First-principles data

| Compound | Symmetry | Case | measured | Theory | Remark | Result |
|---|---|---|---|---|---|---|
| CoH6KZn | #149 | - | - | RPA@r2SCAN | doubtful: it includes the strain energy of another functional's geometry | energy of formation -0.08 eV per atom |
| HfRh5Y4 | #123 | +1.5% strain along [001], no Poisson relaxation | - | r²SCAN | - | calculated band gap 0.00 eV |
| TiWCo3 | Cc | - | - | r²SCAN | - | density of states within about 0.2 eV of the Fermi level 0.876 states/eV per atom |
| PdSiZr | #62 | (001) biaxial strain, ε = +1.5% | PdSiZr (Pnma): a = 6.59, b = 3.89, c = 7.57 Å (quoted from experiment, on the paper's own axes) | r²SCAN | - | lattice constant a 6.734 Å; lattice constant b 3.958 Å; lattice constant c 7.535 Å; density 7.464 g/cm³; mean distance to the nearest neighbour 2.595 Å; shortest distance from Zr to its first shell of neighbours 2.792 Å |
| AuNi9Sn2 | #123 | - | - | r²SCAN | - | lattice constant a 3.686 Å; lattice constant c 11.05 Å; density 10.65 g/cm³; mean distance to the nearest neighbour 2.598 Å |
| C2H4N2O2 | #14 | P = 1.5 GPa | - | r2SCAN+D3(BJ) | - | calculated smallest direct gap 3.777 eV |
| Ba2O6SZn | #166 | - | - | GGA-PBEsol | - | volume 12.2 Å³ per atom |
| BaBiF6 | #166 | P = 8 GPa | - | GGA-PBEsol | - | volume 14.4 Å³ per atom |
| L12 TiPd3 | Pm-3m | -2% biaxial strain in the (111) plane | - | GGA-PBEsol | - | calculated band gap 0.00 eV |
| AgAsSr | #187 | - | - | r²SCAN | - | bulk modulus 55 GPa |
| hcp Ni | P63/mmc | - | Ni (Fm-3m): ordered moment = 0.62 μB (for Ni, neutron scattering) | LDA (VWN) | - | density of states within about 0.2 eV of the Fermi level 2.000 states/eV per atom; mean Fermi velocity 1.961 10⁵ m/s; spin polarisation near the Fermi level -82.54 %; largest spin moment on one atom 0.619 μB |
| ordered Sc0.6In0.4N | #71 | (100) biaxial strain, ε = +3% | - | GGA-PBEsol | without LO-TO splitting | top optical phonon 575 cm⁻¹ |
| CO8Si3 | #5 | - | - | r²SCAN | - | mean electron mass 0.59 electron masses |
| OTi3 | #163 | - | volume = 13.72 Å³/atom (diffraction) | r²SCAN | - | volume 13.6 Å³ per atom |
| In3Mn4W | #123 | cell parameters taken from Ti4WIn3 | - | GGA-PBEsol | - | net moment 1.37 μB per atom |
| CrRuIrGa | R3m | +1% uniaxial strain along [1-100] | - | HSEsol | - | net moment 0.00 μB per atom |
| Sc5Sb4Se | I4/m | on the lattice of Sc5Sb4Te | - | GGA-PBEsol | - | density of states within about 0.2 eV of the Fermi level 0.288 states/eV per atom; shear modulus (Hill average) 39.01 GPa; Young's modulus (Hill average) 97.11 GPa; elastic constant C11 134.1 GPa; elastic constant C12 34.74 GPa; elastic constant C13 19.95 GPa |
| Al4Co2Pt | #160 | R3m ordered phase, 75% dissimilar pairs | - | BEEF-vdW | doubtful: it includes the strain energy of another functional's geometry | energy relative to the R-3m order with 100% unlike pairs -20.59 meV/atom |
| Al3NiPtRh | #99 | - | - | r2SCAN+rVV10 | - | energy of formation -0.92 eV per atom |
| Li3ScBi2 | P-3m1 | - | - | GGA-PBEsol | - | density of states within about 0.2 eV of the Fermi level 0.167 states/eV per atom |
| FeLaPtScZn4 | #38 | - | - | SOGGA | - | density of states within about 0.2 eV of the Fermi level 0.787 states/eV per atom; spin polarisation near the Fermi level -29.36 %; largest spin moment on one atom 2.103 μB |
| Hf3N4Zr2 | #12 | - | - | r²SCAN | - | shortest distance from N to its first shell of neighbours 2.207 Å; longest distance from N to its first shell of neighbours 2.385 Å |
| Pd3Se7TaTe | #6 | - | - | HSE06+D3(BJ) | - | volume 20.3 Å³ per atom |
| ordered BaZn0.5Mg0.5 | #44 | - | - | PET-OMat-S (machine-learned potential) | without LO-TO splitting | top optical phonon 170 cm⁻¹ |
| AlF6K3 | #225 | (001) biaxial strain, ε = +2% | - | DFT-LDA | - | calculated band gap 5.88 eV |
| FeP2W | #187 | - | - | DFT-LDA | doubtful: it includes the strain energy of another functional's geometry | energy of formation -0.57 eV per atom |
| LaLi6Sc | #123 | - | - | GGA-PBEsol | - | density of states within about 0.2 eV of the Fermi level 1.171 states/eV per atom |
| BaSrCa4P4 | C2/m | - | - | r²SCAN | - | volume 29.9 Å³ per atom |
| PuSe | Pm-3m | - | - | WC | - | net moment 2.96 μB per atom |
| Ba2ZnO3 | Immm | -1% uniaxial strain along [100] | - | evGW0@r2SCAN | - | calculated band gap 2.18 eV |
| Br | #12 | - | - | r2SCAN-L | doubtful | hole mass (harmonic mean over directions) 0.570 m_e |
| 1T-HfSe2 | #164 | +3% uniaxial strain parallel to [0001] | - | MN12-SX | - | mean electron mass 0.52 electron masses |